Simulation summary

Calculations on BeCl2 in P3121 with PET-OMAD-S (machine-learned potential) yield a bulk modulus of 22 GPa.
Calculations on α-Sn (under biaxial strain of -1.5% in the (001) plane) with DFT-PBEsol yield a volume of 34.5 Å³ per atom. When unstrained Sn (Fd-3m) is measured, the volume is 34.19 Å³/atom (diffraction).
With DFT-r2SCAN, we obtain for Al2Ge2La in P-3m1 (+1% uniaxial strain parallel to [0001]) a volume of 22.6 Å³ per atom. Measurements on unstrained Al2Ge2La (P-3m1) find a volume of 22.43 Å³/atom (diffraction).
With DFT-PBEsol, we obtain for Co6NbW in P-6m2 (remark: without LO-TO splitting) a top optical phonon of 312 cm⁻¹.
With RPBE, we obtain for β-AlLi in Fd-3m (pressurized to 5 GPa) a density of states within about 0.2 eV of the Fermi level of 0.163 states/eV per atom and a mean Fermi velocity of 5.351 10⁵ m/s.
Calculations on C2HfNb in I41/amd with DFT-r2SCAN yield a lowest optical phonon at the zone centre (negative if imaginary) of 171.9 cm⁻¹.
With SevenNet-l3i5 (machine-learned potential), we obtain for HfTi2C3 in I4/mmm a volume of 11.1 Å³ per atom.
Calculations on zinc-blende SZn in F-43m (-1.5% uniaxial strain parallel to [001]) with DFT-PBEsol yield a mean electron mass of 0.17 electron masses. When unstrained SZn (zincblende, F-43m) is measured, the electron mass is 0.34 m_e (average mass at zone centre).